CaAuAs (P6$_{3}$mc, #186); r²SCAN-L; volume 22.5 Å³ per atom
CdP$_{2}$ (cadmium diphosphide) (Pna2$_{1}$, #33), (001) biaxial strain, ε = -1.2%; HSE; volume 23.2 Å³ per atom [experiment: unstrained CdP2 (Pna21): volume = 23.07 Å³/atom (diffraction)]
CuRh$_{2}$Pt (I4/mmm, #139); MACE-MPA-0 (machine-learned potential); volume 14.0 Å³ per atom
TaNbW2C3 (R3m); r²SCAN; volume 11.8 Å³ per atom
AgCl (silver(I) chloride) (P6$_{3}$/mmc, #194); HSE; volume 21.9 Å³ per atom [experiment: AgCl (Fm-3m): volume = 21.33 Å³/atom (diffraction)]
In$_{3}$BN$_{3}$P (P3m1, #156), (11$\bar{2}$0) biaxial strain, ε = -2%; MACE-MPA-0 (machine-learned potential); volume 15.1 Å³ per atom
Cu2CdTiS4 (I-42m); GGA-PBEsol; volume 19.5 Å³ per atom
Sr$_{2}$Au$_{2}$PAs (P$\bar{6}$m2, #187); HSE; volume 24.0 Å³ per atom
Ta$_{2}$CoNi$_{3}$ (R$\bar{3}$m, #166); SevenNet-l3i5 (machine-learned potential); volume 12.8 Å³ per atom
MgMoN2 (P63/mmc); vdW-DF; volume 10.2 Å³ per atom [experiment: volume = 9.68 Å³/atom (298 K, diffraction)]
SrC$_{2}$ (strontium dicarbide) (C2/m, #12); DFT-LDA; volume 18.1 Å³ per atom [experiment: SrC2 (I4/mmm): volume = 19.09 Å³/atom (diffraction)]
MoTiCN (R3m, #160), at p = 7.5 GPa; OFR2; volume 9.7 Å³ per atom
PdSn$_{2}$ (Fm$\bar{3}$m, #225); HSE; volume 22.7 Å³ per atom [experiment: PdSn2 (I41/acd): volume = 21.37 Å³/atom (diffraction)]
WPd$_{2}$Ag (P4/mmm, #123); vdW-DF3-opt1; volume 15.4 Å³ per atom
CaZrPbO5 (P-1), +2.4% uniaxial strain along [100]; GGA-PBEsol; volume 14.2 Å³ per atom
NaBiS$_{2}$ (sodium bismuth sulfide) (Pm, #6); WC; volume 23.6 Å³ per atom
GeClBr (C2/m), at 1 GPa; r²SCAN+rVV10; volume 27.1 Å³ per atom
ZrPdNiGe (F$\bar{4}$3m, #216); r²SCAN; volume 15.3 Å³ per atom
Zn$_{3}$MoN$_{4}$ (Pmn2$_{1}$, #31), (001) biaxial strain, ε = -3%; vdW-DF-cx; volume 11.8 Å³ per atom [experiment: unstrained Zn3MoN4 (Pmn21): volume = 12.33 Å³/atom (295 K, diffraction)]
TiSn$_{3}$SSe$_{7}$ (P3m1, #156); DFT-LDA; volume 23.2 Å³ per atom
Zn$_{2}$SnSiSbP$_{3}$ (P1, #1); r²SCAN+rVV10; volume 22.4 Å³ per atom
Ni$_{2}$GeO$_{4}$ (nickel germanate) (Fd$\bar{3}$m, #227); rigid-ion Morse (force field); volume 10.1 Å³ per atom
Ag$_{2}$VPO$_{6}$ (C2/m, #12), at p = 4 GPa; r²SCAN; volume 11.6 Å³ per atom [experiment: Ag2VPO6 (C2/m) at ambient pressure: volume = 12.33 Å³/atom (diffraction)]
Be$_{2}$Zn$_{2}$STe$_{3}$ (Pm, #6); GGA-PBEsol; volume 22.7 Å³ per atom
Ta$_{2}$W$_{2}$Mo (C2/m, #12); PET-MAD-S 1.6 (machine-learned potential); volume 16.6 Å³ per atom
YAgSSe (P2$_{1}$, #4); PET-MAD-S 1.6 (machine-learned potential); volume 23.2 Å³ per atom
HgGeS (P3m1, #156), (0001) biaxial strain, ε = -2.4%; optB86b-vdW; volume 24.9 Å³ per atom
NbWAl (Imma, #74); PET-OMat-S (machine-learned potential); volume 16.8 Å³ per atom
CaLiYIn (F$\bar{4}$3m, #216); BEEF-vdW; volume 27.4 Å³ per atom
LaTaN$_{2}$O (Pmc2$_{1}$, #26); GGA-PBEsol; volume 13.1 Å³ per atom
Cd$_{3}$S$_{2}$Se (Immm, #71); r²SCAN-L; volume 21.4 Å³ per atom
h-BN (P63/mmc), +1.5% uniaxial strain along [1-100]; GFN1-xTB (tight binding); volume 9.4 Å³ per atom [experiment: unstrained BN (P63/mmc): volume = 9.04 Å³/atom (diffraction)]